First-principles data

C2 Si1 Sn1 Ti4 in No. 187, uniaxially strained by +1% along [11-20], zero transverse strain by r²SCAN -> mean nearest-neighbor separation 2.299 Å, minimum first-shell distance around Sn 2.955 Å, longest center-to-vertex distance in the Sn coordination polyhedron 3.142 Å
I3 Na1 Zn1 in No. 12 by evGW0@r2SCAN -> absorption edge at α = 10 μm⁻¹ 4.989 eV, reflectivity R(λ = 589 nm) 10.70 %, real refractive index (589 nm) 1.972, optical constant k at λ = 589 nm 0.000, real refractive index (193 nm) 2.468, optical constant k at λ = 193 nm 0.685
Hg4 S1 Se3 in No. 6 by HSE12 -> absorption edge at α = 10 μm⁻¹ 3.369 eV, real refractive index (589 nm) 2.922, optical constant k at λ = 589 nm 0.000, real refractive index (193 nm) 1.676, optical constant k at λ = 193 nm 2.487
Bi2 Ca1 Tl2 in No. 63 by PBEsol -> lowest ω_opt(Γ) (< 0 if imaginary) 14.89 1/cm
CoIn6 in P4/mmm, +2% uniaxial strain along [100], other dimensions held by HISS -> DOS near E_F (about ±0.2 eV) 0.452 states/eV per atom, elastic strain energy 2.694 meV atom⁻¹, uniaxial stress (tension positive) 1.933 GPa
Se4 Sn3 in No. 12, -1% equibiaxial strain in (001) by WC -> DOS near E_F (about ±0.2 eV) 0.393 states/eV per atom
In3Al2AsSb4 in C2 by sX-LDA -> absorption edge at α = 10 μm⁻¹ 1.698 eV, reflectivity R(λ = 589 nm) 43.68 %, real refractive index (589 nm) 4.109, optical constant k at λ = 589 nm 1.755, real refractive index (193 nm) 0.813, optical constant k at λ = 193 nm 2.146
In5BiSe4 in Immm by PBEsol -> DOS near E_F (about ±0.2 eV) 0.405 states/eV per atom, VRH shear modulus G 18.10 GPa, E_Hill 48.80 GPa, ν_H 0.348, polycrystalline P-wave velocity 3.308 km/s, v_t (polycrystal) 1.595 km/s
Ag1 Nb3 in No. 223 by r²SCAN -> theoretical VBM–CBM gap 0.00 eV [lab value: Ag1 Nb3 (phase not stated): band gap = 0 eV (a metal, no gap)]
CoCu2 in P-3m1, -3% biaxial strain in the (0001) plane by LDA -> magnetic moment per atom 0.43 μ_B/atom
Gd1 Rb1 S1 Se1 in No. 10 by LDA+U+SOC -> magnetic moment per atom 1.74 μ_B/atom
Sc4 Se1 Te3 in No. 65, ordering with Imma symmetry, 42% of pairs unlike by PET-MAD-S 1.6 (machine-learned potential) -> VRH shear modulus G 33.49 GPa, E_Hill 86.39 GPa, maximum phonon frequency at Γ (simulation cell) 241.9 1/cm, relative energy E_rel (reference: Cmmm ordering) 0.116 meV atom⁻¹, ν_H 0.290, polycrystalline P-wave velocity 4.526 km/s
Hf1 Pt2 Se5 Te1 in No. 156, +0.75% equibiaxial strain in (0001) by r²SCAN (remark: doubtful: the average over energy may be far from the value at the Fermi level itself, and can even change the other way) -> DOS near E_F (about ±0.2 eV) 0.099 states/eV per atom
FeNi7B4 in Cmm2 by PBEsol -> magnetic moment per atom 0.15 μ_B/atom
Ni4 Ti3 in No. 139, at the lattice parameters of Ti3Pd4 by PBEsol -> theoretical VBM–CBM gap 0.00 eV
S1 Se5 Sn2 Ti1 in No. 156 by r2SCAN+rVV10 -> hole effective mass (harmonic mean over directions) 0.927 m₀
Ag1 Al1 Cl6 Fr1 K1 in No. 216 by PET-MAD-S 1.6 (machine-learned potential) -> enthalpy of formation -1.78 eV per atom
Ru4 Sb1 Sc3 in No. 166 by vdW-DF -> DOS near E_F (about ±0.2 eV) 0.632 states/eV per atom
orthorhombic ZnGeN2, uniaxial [001] strain of -1% by mBJ -> hole effective mass (harmonic mean over directions) 0.646 m₀
C1 S8 Si3 in No. 5 by PBEsol+D3(BJ) -> electron effective mass 1.00 m₀
Cl2 Hg1 S1 Sb2 Se1 in No. 8, -2% equibiaxial strain in (100) by PET-OMat-S (machine-learned potential) (remark: doubtful: it relaxed to a cell whose proportions differ from the given one's by over 8%) -> elastic strain energy 1.936 meV atom⁻¹, mean biaxial stress (tension positive) -0.509 GPa
Ruddlesden-Popper Ba2ZrO4 in No. 139, +4.5% shear deformation between [001] and [100] by HSE06 (remark: doubtful) -> hole effective mass (harmonic mean over directions) 1.513 m₀
W5Co in Cmmm, -2.25% uniaxial strain along [100] by PBEsol -> cell volume per atom 14.8 A^3/atom
C2 Cr3 N2 Ti5 in No. 5, at the lattice parameters of Ti5Mo3C2N2 by r²SCAN (remark: doubtful) -> DOS near E_F (about ±0.4 eV) 0.538 states/eV per atom, spin polarization P close to the Fermi level 7.05 %, maximum local spin moment 2.534 Bohr magnetons
Li4 S6 Si1 Sn1 in No. 1, uniaxial [100] strain of +3% by r2SCANh -> theoretical lowest direct bandgap 3.540 eV, median energy of optical transitions 7.824 eV
Cd2 Mg3 S4 Se2 Zn1 in No. 1 by r²SCAN -> cell volume per atom 24.0 A^3/atom
Ge2 Ni3 Ta1 in No. 194 by PET-OMat-S (machine-learned potential) -> cell volume per atom 13.1 A^3/atom
Sr2RuMnO6 in P4/mcc by r²SCAN -> density 6.065 g/cm3, mean nearest-neighbor separation 2.063 Å, length of lattice vector a 5.453 Å, c-axis lattice parameter 7.868 Å
O3 Pb1 Zr1 in No. 11, uniaxial [010] strain of +1.2% by HSE06 -> cell volume per atom 14.0 A^3/atom [lab value: unstrained O3 Pb1 Zr1 (Pbam): volume = 14.25 Å³/atom (300 K, diffraction)]
CuPS3 in P42/mnm, at 4 GPa by r²SCAN -> electron effective mass 1.76 m₀
K5 P2 Rb1 in No. 156 by PBEsol+D3(BJ) -> cell volume per atom 32.5 A^3/atom
K2 Mn1 S2 in No. 72, uniaxial [100] strain of +1.5% by r²SCAN -> electron effective mass 3.22 m₀